First-principles data

We ran r2SCAN on P substituting for C (next to 6 Ta) in Zr3Ta4C7 [C2/m] (4.76% P) and found that its lattice constant a is 14.17 Å, its lattice constant b is 3.246 Å, its lattice constant c is 7.971 Å, its mean distance from the doped site to its 6 nearest neighbours is 2.456 Å and its change in volume per atom is 2.183 %.
We ran PBE+D3(BJ) on monoclinic As2Se3 [C2/m] and found that its lattice constant a is 13.20 Å, its lattice constant b is 3.746 Å, its lattice constant c is 9.259 Å, its density is 5.642 g/cm³, its mean distance to the nearest neighbour is 2.538 Å and its β of the conventional cell is 96.11 °. When it is measured, a = 13.37, b = 3.73, c = 9.31 Å (powder, diffraction, on the paper's own axes). When As2Se3 (amorphous) is measured, the density is 4.61 g/cm³ (298 K).
When tetragonal AlGaP2 [P-4m2] is calculated with PBE, the lattice constant a is 3.894 Å and the lattice constant c is 5.502 Å.
We ran r2SCAN on Si_Al in trigonal AlAs2In2Sb [P3m1] (1 in 4) and found that its lattice constant a is 4.342 Å, its lattice constant c is 10.59 Å, its mean distance from the doped site to its 4 nearest neighbours is 2.585 Å and its change in volume per atom is 0.247 %.